Computed values

Q: What does r2SCAN-L give for MnTeS2 in R-3m, #166 (-1% biaxial strain parallel to (0001))?
A: The net magnetic moment μ is 0.5 μB per atom.

Task: estimate the DFT-PBEsol result for NiCoFe2Mn in Fmm2, #42 (uniaxial strain ∥ [010]: -1%).
Answer: net magnetic moment μ 1.5 μB per atom

Q: What does DFT-r2SCAN give for Rh4Ni2Pd3 in Immm?
A: The net magnetic moment μ is 0.8 μB per atom.

Q: What does DFT (LDA) give for PdUSb2 in P4/nmm, #129 (+2% biaxial strain parallel to (001))?
A: The net magnetic moment μ is 0.0 μB per atom.

Q: What does MS1 give for PbFe5 in P4/mmm, #123?
A: The net magnetic moment μ is 2.2 μB per atom.

Q: What does DFT-HSE06 give for CuPd2Fe in I4/mmm, #139 (magnetic moments in a 90° spiral)?
A: The net magnetic moment μ is 0.0 μB per atom.

Q: What does MS-PBEl give for Ni2MgO4 in Cmcm, #63?
A: The net magnetic moment μ is 0.3 μB per atom.

Task: estimate the AM05 result for CoBaC2O6 in R-3m, #166 (ferromagnetically ordered).
Answer: net magnetic moment μ 0.3 μB per atom

Q: What does DFT (LDA) give for IrMnZr in Imma, #74?
A: The net magnetic moment μ is 0.0 μB per atom.

Task: estimate the DFT-r2SCAN result for Pd4NiIr in Amm2, #38 (remark: doubtful: two programs disagree under PBEsol).
Answer: net magnetic moment μ 0.5 μB per atom

Q: What does DFT-HSE06 give for CaMnO2 in P4/mmm (spins up-up-down-down)?
A: The net magnetic moment μ is 0.0 μB per atom.

Task: estimate the DFT-PBEsol result for VSn2Te4 in P-1, #2.
Answer: net magnetic moment μ 0.0 μB per atom

Task: estimate the DFT-PBEsol result for Co2Fe2Mn3 in Fmmm, #69 (P = 6 GPa).
Answer: net magnetic moment μ 1.4 μB per atom

Q: What does DFT-r2SCAN give for MnFe2Sn in P4/mmm?
A: The net magnetic moment μ is 0.9 μB per atom.
Measurements on MnFe2Sn (P63/mmc) find a saturation moment per atom of 1.468 μB (polycrystal, 10 K).

Q: What does OFR2 give for PdCr2Te6 in P-31m, #162?
A: The net magnetic moment μ is 0.6 μB per atom.

Task: estimate the r2SCAN+rVV10 result for CuCoCa2O4 in Immm, #71 (50% unlike-species pairs, Immm ordering).
Answer: net magnetic moment μ 0.4 μB per atom

Task: estimate the HSEsol result for NiPt2Mg in P4/mmm, #123 (opposite spins on successive (100) layers).
Answer: net magnetic moment μ 0.0 μB per atom

Task: estimate the DFT-r2SCAN result for PtPdCo4 in Cm, #8 (same cell size and shape as Co4PdNi).
Answer: net magnetic moment μ 1.3 μB per atom

Q: What does DFT-r2SCAN give for CoFe4Sb4 in I4/m, #87?
A: The net magnetic moment μ is 1.3 μB per atom.

Q: What does DFT-HSE06 give for PdCo2Fe4Mn in P42/mmc, #131?
A: The net magnetic moment μ is 2.7 μB per atom.

Task: estimate the DFT-HSE06 result for CrK3O8 in I-42m, #121.
Answer: net magnetic moment μ 0.1 μB per atom

Task: estimate the DFT-r2SCAN result for Pt2FeNi2Si2 in C2/m (spins 120° spiral).
Answer: net magnetic moment μ 0.0 μB per atom

Q: What does DFT-PBEsol give for TaWCo9Cu in R3m?
A: The net magnetic moment μ is 0.7 μB per atom.

Q: What does DFT-PBEsol give for ZnCoRhTa in F-43m, #216 (+3.6% biaxial strain parallel to (110))?
A: The net magnetic moment μ is 0.0 μB per atom.